## orthorhombic perovskite erbium aluminate
r2SCAN0 results
formation energy from the elements: -3.77 eV atom⁻¹

## copper(I) vanadate (Cu3VO4) (I-42m, No. 121)
HSE06 results
formation energy from the elements: -1.28 eV atom⁻¹

## Mg3GeTe (Pmm2)
r2SCAN+rVV10 results
formation energy from the elements: -0.57 eV atom⁻¹

## LiGdGe30Te24Se8 (P1)
r2SCAN+rVV10 results
formation energy from the elements: -0.15 eV atom⁻¹

## Zr3Ti3ZnSb (R3, No. 146)
r2SCAN+rVV10 results
formation energy from the elements: -0.26 eV atom⁻¹

## Dy6Ni16Be7 (Fm-3m, No. 225)
r²SCAN results
formation energy from the elements: -0.36 eV atom⁻¹

## ZrPt (P4/nmm, No. 129)
r²SCAN results
formation energy from the elements: -0.93 eV atom⁻¹
lab value: ZrPt (Cmcm): formation enthalpy -190 kJ/mol

## Ba2Ac3As2S3 (I4/mmm)
r²SCAN results
formation energy from the elements: -2.14 eV atom⁻¹

## CsLu2CuTeSe3 (P3m1, No. 156)
r2SCAN+rVV10 results
formation energy from the elements: -1.53 eV atom⁻¹

## K2Nb(O2)F5 (Cmcm, No. 63)
r2SCAN+rVV10 results
formation energy from the elements: -2.88 eV atom⁻¹

## barium aluminate (BaAl2O4) (P63/mcm, No. 193)
r²SCAN results
formation energy from the elements: -3.32 eV atom⁻¹
lab value: BaAl2O4 (P63): formation enthalpy -2324 kJ/mol (298 K, Kubaschewski's thermochemical tables)

## K5Ti3ON5 (C2, No. 5)
r²SCAN results
formation energy from the elements: -1.17 eV atom⁻¹

## LuBeAlO4 (Pnma)
HSE06 results
formation energy from the elements: -3.26 eV atom⁻¹

## Tm2RuAl (P4/mmm, No. 123)
r²SCAN results
formation energy from the elements: -0.55 eV atom⁻¹

## Sr4Be4Ge19 (I-43m)
r²SCAN results
formation energy from the elements: -0.23 eV atom⁻¹

## CdAlSbSe (R3m)
r2SCAN+rVV10 results
formation energy from the elements: -0.51 eV atom⁻¹

## Na8TiSb4 (Fd-3m, No. 227)
r2SCANh results
formation energy from the elements: -0.62 eV atom⁻¹

## BaZr8Te9 (P-6m2)
r²SCAN results
formation energy from the elements: -1.07 eV atom⁻¹

## CsCu2NbSe2S2 (P-4, No. 81)
r2SCAN+rVV10 results
formation energy from the elements: -0.91 eV atom⁻¹

## BeGa2O4 (Fd-3m)
r²SCAN results
formation energy from the elements: -2.23 eV atom⁻¹

## BaSr2TiO5 (P4/ncc, No. 130)
r2SCAN+U results
formation energy from the elements: -3.25 eV atom⁻¹

## PtRuP8F24 (R3m)
HSE06+D3 results
formation energy from the elements: -2.36 eV atom⁻¹

## HgInPSe (R3m)
r2SCAN+rVV10 results
formation energy from the elements: -0.31 eV atom⁻¹

## SrRuGe (P4/nmm, No. 129)
r2SCAN+rVV10 results
formation energy from the elements: -0.52 eV atom⁻¹